Computed values

ZrSrN2 (R-3m) | LDA | lattice parameter along the a axis 3.316 Å | lattice constant c 17.49 Å | ρ 6.186 g cm⁻³ | mean nearest-neighbour distance 2.330 Å | smallest first-neighbour distance of nitrogen 2.242 Å | maximum distance from N to its first-shell neighbors 2.242 Å [experimental value: a = 3.373, c = 17.676 Å (powder X-ray diffraction)]
Co11Rh (Pmm2), pressurized to 10 GPa | PBEsol | average volume per atom 10 Å3/atom
hexagonal Y2O3 (P-3m1) | r2SCAN | relative total energy (R-3c phase taken as zero) 7.50 meV atom⁻¹
Cd2MgGeO4 (P3m1) | MACE-MPA-0 (machine-learned potential) | frequency of the lowest Γ-point optical mode (negative values denote imaginary frequencies) 32.00 cm^-1
MnP-type NiSi | PBE | D(EF) 0.235 states/eV per atom
ordered Ga0.5Al0.5Sb (P3m1) | HSE06@PBE | calculated band gap 0.7 eV
ZrFe6Si6 (P6/mmm) | PBEsol (remark: not the ground state; doubtful: it includes the strain energy of another functional's geometry) | formation energy -0.6 eV/atom
Mg3SSe2 (P3m1), -1.5% uniaxial strain along [11-20] | PBE (remark: without LO-TO splitting) | highest Γ-point phonon frequency 352 cm^-1
NbNaO2S (P4/mmm), pressurized to 5 GPa | PBEsol (remark: doubtful) | harmonic average of the effective mass of holes over crystal directions 0.392 mₑ
GePb2O6 (C222) | PBE (remark: doubtful) | average volume per atom 23 Å3/atom
FeTe (Cmcm), lattice parameters set to VTe values | HSE06 | calculated band gap 0.0 eV
CdMg4S5 (P3m1) | PET-OMat-S (machine-learned potential) | bulk modulus K 54 GPa
macedonite (TiPbO3), +2.4% biaxial strain parallel to (001) | PBEsol (remark: doubtful) | lattice constant c 4.001 Å | ρ 7.988 g cm⁻³ | maximum distance from Pb to its first-shell neighbors 2.831 Å | out-of-plane strain ε⊥ for the (001) orientation -4.522 % [experimental value: unstrained TiPbO3 (P4mm): density 7.9 g/cm³ (single crystal); unstrained TiPbO3 (tetragonal perovskite, P4mm): a = 3.904, c = 4.15 Å (298 K)]
gamma′-Co3Ti | PBEsol (remark: without LO-TO splitting) | highest Γ-point phonon frequency 299 cm^-1
HfSiO4 (F-43m) | LDA (remark: doubtful) | harmonic average of the effective mass of holes over crystal directions 1.924 mₑ
LiPtF6 (R-3) | vdW-DF-cx | average volume per atom 12 Å3/atom
Tl2Sc3La3C2 (P-4m2), +1.5% biaxial strain parallel to (001) | PBEsol | lattice parameter along the a axis 4.875 Å | lattice constant c 9.739 Å | ρ 7.062 g cm⁻³ | mean nearest-neighbour distance 2.569 Å | smallest first-neighbour distance of thallium 3.262 Å | maximum distance from Tl to its first-shell neighbors 3.639 Å
AlSr3As3 (Cmce), -1.5% [100] uniaxial strain | r2SCAN | lattice parameter along the a axis 18.93 Å | unit-cell parameter b 6.632 Å | lattice constant c 12.77 Å | ρ 4.265 g cm⁻³ | mean nearest-neighbour distance 2.758 Å | smallest first-neighbour distance of strontium 3.128 Å [experimental value: AlSr3As3 (Cmce): a = 19.149 Å (single crystal, 200 K, single-crystal X-ray diffraction, on the paper's own axes); unstrained AlSr3As3 (orthorhombic): density 4.29 g/cm³ (200 K, from X-ray cell)]
MnS (Fm-3m) | PBE | net spin moment 2.2 μB per atom
MoSTe (R3m), +2% uniaxial strain along [1-100] | r2SCAN | calculated minimum direct energy gap 1.420 eV
Li3Cd (Fm-3m) | PET-OMAD-S (machine-learned potential) | average volume per atom 18 Å3/atom
shandite-type Sn2Ni3S2 | PET-OMat-S (machine-learned potential) | formation energy -0.4 eV/atom
MnFePtNi (Pmmm) | WC (remark: not the ground state; doubtful: it includes the strain energy of another functional's geometry) | formation energy -0.1 eV/atom
Zr2LaNaO6 (Cmmm) | MACE-MPA-0 (machine-learned potential) | average volume per atom 14 Å3/atom
TaLaO4 (Cmc2_1), +3.6% biaxial strain parallel to (001) | PBEsol | average volume per atom 14 Å3/atom [experimental value: unstrained TaLaO4 (Cmc21): volume 13.70 Å³/atom (diffraction)]
ZrGa2-type Al2Ti, +1.5% biaxial strain parallel to (001) | PBE | average volume per atom 16 Å3/atom [experimental value: unstrained Al2Ti (Cmmm): volume 16.09 Å³/atom (diffraction)]
Sc2CoRuO6 (C2/m) | r2SCAN | net spin moment 0.5 μB per atom
GaTe, sheet | HSE06@PBE | calculated band gap 2.1 eV
BiSbAs2O10 (P-1), -1% biaxial strain parallel to (100) | MACE-MPA-0 (machine-learned potential) | strain energy 1.174 meV atom⁻¹ | average in-plane normal stress (+ tensile, − compressive) -1.288 GPa
orthorhombic NiYO3 | PBE+U | calculated E_CBM − E_VBM over the mesh k-points only (may exceed the true Eg, taken as 0 if below 0.1 eV) 0.00 eV
Al2CaSi2 (P-3m1), lattice parameters set to SrAl2Si2 values | PBEsol (remark: doubtful) | direction-averaged Drude plasma frequency 1.707 eV | c-axis unscreened plasma energy 1.001 eV
WVN2 (Imm2), +1.6% [001] uniaxial strain | PBE | average volume per atom 10 Å3/atom